formula & symmetry & case & measured & method & result \\
\hline
Co1 Ni1 Sn1 & P6$_{3}$/mmc, no. 194 & double counting: fixed, kelvin: 600 & - & PBEsol+DMFT at 600 K with a fixed double counting, paramagnetic & band gap of the paramagnetic state from DMFT 0.0 eV; effective mass enhancement from dynamical mean-field theory 1.6; γ$_{DMFT}$ per f.u. 8.4 mJ/(mol K²); largest persistent on-site moment along one axis in the paramagnetic DMFT solution 0.3 μ_B; largest instantaneous local magnetic moment along one axis from DMFT 1.38 μ_B \\
Re1 Ta1 W1 & P4mm, no. 99 & - & - & DFT-r2SCAN & atomic volume 16.1 Å3/atom \\
Ba3Os2O9 & R-3m & - & - & DFT-PBE & formation energy from the elements -1.93 eV atom⁻¹ \\
Mn3(BO3)2 & R3c & - & - & r²SCAN+U & magnetic moment 0.00 μ_B/atom \\
Ba2EuBiO6 & R-3 & - & - & DFT-PBEsol & f → unoccupied band transition energy within Hubbard-I 6.4 eV \\
Y2ScPt3 & Immm & - & - & PBEsol, at 300 K with vibrations & finite-temperature volume V at room temperature (DFT-PBEsol, vibrations included) 20.15 Å3/atom \\
In2Se3 & Cc & gap: G0W0, wavelength: 589, thickness: 500 & In2Se3 (phase not stated): electronic permittivity 9.53 & r²SCAN with independent particles and G0W0's gap & polarization anisotropy of the absorption onset 0.54 eV; linear absorption coefficient at a wavelength of 589 nm 2.39 per μm; maximum theoretical power conversion efficiency (PCE) of a solar absorber layer 500 nm thick 23.1 %; ion-clamped dielectric constant within the independent-particle approximation (IPA) 6.39 \\
Mn2RhZn & I4/mmm & - & - & DFT-r2SCAN & magnetic moment 0.00 μ_B/atom \\
B4 Co4 Lu1 & P4$_{2}$/nmc, no. 137 & - & - & DFT-r2SCAN & atomic volume 9.4 Å3/atom \\
OsVF8 & P-1 & - & - & r²SCAN+U & atomic volume 12.9 Å3/atom \\
I3 Nb1 Se1 & P2/c, no. 13 & - & - & r²SCAN+D4 & magnetic moment 0.00 μ_B/atom \\
Au1 Li1 Mg1 Sn1 & F-43m, no. 216 & no spin & Au1 Li1 Mg1 Sn1 (F-43m): volume 16.89 Å³/atom (diffraction) & DFT-r2SCAN & atomic volume 18.2 Å3/atom \\